CdCl2 (R-3m, rhombohedral), antimony on the cadmium site (Sb_{Cd}), doped with 14.3% antimony | PBE+D3(BJ) | lattice constant a 3.959 Å | lattice constant c 17.07 Å | mean distance from the doped site to its 6 nearest neighbours 2.838 Å | change in volume per atom 2.956 %
Zr2TaNb5N5 (Pmm2, orthorhombic) | r²SCAN | lattice constant a 4.415 Å | lattice constant b 4.435 Å | lattice constant c 8.740 Å
MgS (P42/mnm) | LDA | lattice constant a 6.732 Å | lattice constant c 4.036 Å | density 2.047 g/cm³ | mean distance to the nearest neighbour 2.405 Å | mean distance from S to its 4 nearest neighbours 2.424 Å; vs expt.: MgS (cubic, Fm-3m): density = 2.68 g/cm³ (theoretical density)
rutile-type MgH2 | r²SCAN | lattice constant a 4.485 Å | lattice constant c 2.997 Å; vs expt.: a = 4.518, c = 3.023 Å (300 K, synchrotron powder XRD)
B2 MgSc (Pm-3m, cubic), copper on the magnesium site (Cu_{Mg}), sublattice concentration 1/16 | r²SCAN | lattice constant a 3.575 Å | mean distance from the doped site to its 8 nearest neighbours 2.927 Å | change in volume per atom -1.945 %
corundum-type In2O3, gallium on the indium site (Ga_{In}), sublattice concentration 1/12 | PBE | lattice constant a 5.538 Å | lattice constant c 14.68 Å | mean distance from the doped site to its 6 nearest neighbours 2.082 Å | change in volume per atom -2.108 %
Co3PdSi4 (R3, rhombohedral) | PBEsol | lattice constant a 6.323 Å | lattice constant c 7.872 Å
IrPtSi2 (P21/m, monoclinic) | PBEsol | lattice constant a 5.421 Å | lattice constant b 3.550 Å | lattice constant c 6.034 Å